Calculated properties

Formula; Space group; System; expt.; Functional; Remark; E_vac − E_CBM [eV]
Si3N4 (trisilicon tetranitride); -; (0001)-oriented slab, about 7 Å thick, with Sb for the outermost N; -; PBEsol; -; 3.8
NaLaO2 (sodium lanthanum oxide); -; (110)-oriented slab, about 8 Å thick, with Lu for the outermost La; -; PBE; -; 2.3
antiferrodistortive strontium titanium trioxide (100) surface; -; 5.6 Å film; SrTiO3 (Pm-3m): electron affinity 3.9 eV; HSE03; -; 1.9
Ta2O5 (ditantalum pentoxide); Cmmm; (010) surface plane, 13.0 Å film; Ta2O5 (phase not stated): electron affinity 3.3 eV; PBEsol; -; 4.8
Sb2Se3; -; sheet; -; r²SCAN; -; 4.4
alpha-quartz SiO2; P3221; (0001) surface, 5.5 Å film; SiO2 (amorphous): electron affinity 0.9 eV (300 K, approximate); PBE+D4; -; 4.7
chalcopyrite zinc tin diphosphide (110) surface; -; 8.0 Å film; ZnSnP2 (chalcopyrite, I-42d): electron affinity 4.25 eV; PBEsol; -; 4.5
hexagonal cadmium monosulfide (11-20) surface; -; 4.1 Å film; CdS (P63mc): electron affinity 4.8 eV (single crystal, photoemission); PBE+D3; -; 3.6
BSb; -; sheet; -; RPBE; -; 3.9
InAl3N4 (11-20) surface; P3m1; 6.4 Å film; -; PBEsol; -; 4.0
Sb2Se2Te; R3m; two-dimensional (2D) nanosheet, 2 layers; -; PBE+D3(BJ); doubtful; 5.1
Y2ScInN4 (100) surface; I-4m2; 4.8 Å film; -; LDA; -; 2.8
ferroelectric LiNbO3; R3c; (11-20) surface, 7.8 Å film; LiNbO3 (R3c): electron affinity 1.5 eV; r²SCAN; -; 4.1
MgZnCl4; P2/m; sheet, 2 layers; -; HSE06; -; 2.9
Sc3InN4 (11-20) surface; R-3m; 8.0 Å film; -; WC; -; 3.0
Ta2AsP; Imm2; (010) surface, 3.4 Å film; -; PW91; -; 4.7